Formula; Symmetry; experiment; Method; Average volume per atom [Å3/atom]
anatase titania; I41/amd; volume 12.01 Å³/atom (diffraction); r2SCAN meta-GGA; 11.4
KAgSe; P4/nmm; volume 25.84 Å³/atom (diffraction); r²SCAN+rVV10; 25.4
SrY4O6; Cmcm; -; r2SCAN meta-GGA; 14.5
CaSO4; P6222; volume 14.73 Å³/atom (diffraction); r²SCAN+rVV10; 14.6
CaO5Ti2; Cmcm; -; r2SCAN meta-GGA; 12.6
O9Te4; R-3; volume 13.97 Å³/atom (diffraction); r²SCAN+rVV10; 14.0
RbC8Te; C2/m; -; r²SCAN+rVV10; 16.9
Ca3NaO6Sb; R-3c; -; r2SCAN meta-GGA; 13.0